Computed values

Q: What does r2SCAN meta-GGA give for MgGa₂GeN₄ (I4̄2m, No. 121) (-1.5% [001] uniaxial strain) (remark: without LO-TO splitting)?
A: The highest phonon wavenumber at q = 0 (without LO–TO splitting) is 731 cm^-1.

Task: estimate the r2SCAN meta-GGA result for VAu₄ (I4/mmm, No. 139) ((001) in-plane biaxial strain of +3%) (remark: without LO-TO splitting).
Answer: highest phonon wavenumber at q = 0 (without LO–TO splitting) 237 cm^-1

Q: What does HSE06 hybrid DFT give for MgRuGa (Cmcm, No. 63) (remark: without LO-TO splitting)?
A: The highest phonon wavenumber at q = 0 (without LO–TO splitting) is 348 cm^-1.

Task: estimate the PET-OMat-S+D3(BJ) (machine-learned potential) result for Hf₂ZrS₂Se₄ (C2/m, No. 12) (remark: without LO-TO splitting).
Answer: highest phonon wavenumber at q = 0 (without LO–TO splitting) 307 cm^-1

Task: estimate the PET-MAD-S 1.6 (machine-learned potential) result for TaIrSi (F4̄3m, No. 216) (-4.5% uniaxial deformation along [111], cell otherwise fixed) (remark: without LO-TO splitting).
Answer: highest phonon wavenumber at q = 0 (without LO–TO splitting) 347 cm^-1

Task: estimate the HSE06 hybrid DFT result for RuAl₅ (Pmmm, No. 47) (remark: without LO-TO splitting).
Answer: highest phonon wavenumber at q = 0 (without LO–TO splitting) 439 cm^-1

Q: What does r2SCAN+D3(BJ) give for C2F4 (P21/c) (remark: without LO-TO splitting)?
A: The highest phonon wavenumber at q = 0 (without LO–TO splitting) is 1907 cm^-1.

Q: What does DFT (PBEsol) give for MgLaAg₂ (R3̄m, No. 166) (remark: without LO-TO splitting)?
A: The highest phonon wavenumber at q = 0 (without LO–TO splitting) is 233 cm^-1.

Task: estimate the HSE06 hybrid DFT result for CaIn2O4 (Fd-3m) (-2.4% biaxial strain in the (001) plane) (remark: without LO-TO splitting).
Answer: highest phonon wavenumber at q = 0 (without LO–TO splitting) 615 cm^-1

Q: What does DFT (PBEsol) give for In₃AlP₃Sb (R3m, No. 160) (remark: without LO-TO splitting)?
A: The highest phonon wavenumber at q = 0 (without LO–TO splitting) is 344 cm^-1.

Task: estimate the r2SCAN meta-GGA result for CdIn₂GeO₆ (R3̄, No. 148) (remark: doubtful: two programs disagree under PBEsol; without LO-TO splitting).
Answer: highest phonon wavenumber at q = 0 (without LO–TO splitting) 693 cm^-1

Q: What does HSE06 hybrid DFT give for zinc-blende boron nitride (remark: without LO-TO splitting)?
A: The highest phonon wavenumber at q = 0 (without LO–TO splitting) is 1082 cm^-1.
In the lab, it shows a highest zone-centre phonon of 1054 cm⁻¹.

Q: What does PET-MAD-S 1.6 (machine-learned potential) give for TiNbZn₂ (P4/mmm, No. 123) (-2% [100] uniaxial strain) (remark: without LO-TO splitting)?
A: The highest phonon wavenumber at q = 0 (without LO–TO splitting) is 298 cm^-1.

Q: What does DFT (PBEsol) give for YNiZnSi₂ (I4̄m2, No. 119) (remark: without LO-TO splitting)?
A: The highest phonon wavenumber at q = 0 (without LO–TO splitting) is 456 cm^-1.

Task: estimate the r2SCAN+rVV10 result for Pb₃CdSSe₃ (Imm2, No. 44) (+1% biaxial (001) strain at constant perpendicular cell length) (remark: without LO-TO splitting).
Answer: highest phonon wavenumber at q = 0 (without LO–TO splitting) 222 cm^-1

Q: What does DFT (PBEsol) give for CsRb₂InBr₄ (P2/m, No. 10) (+3.6% uniaxial deformation along [010], cell otherwise fixed) (remark: without LO-TO splitting)?
A: The highest phonon wavenumber at q = 0 (without LO–TO splitting) is 100 cm^-1.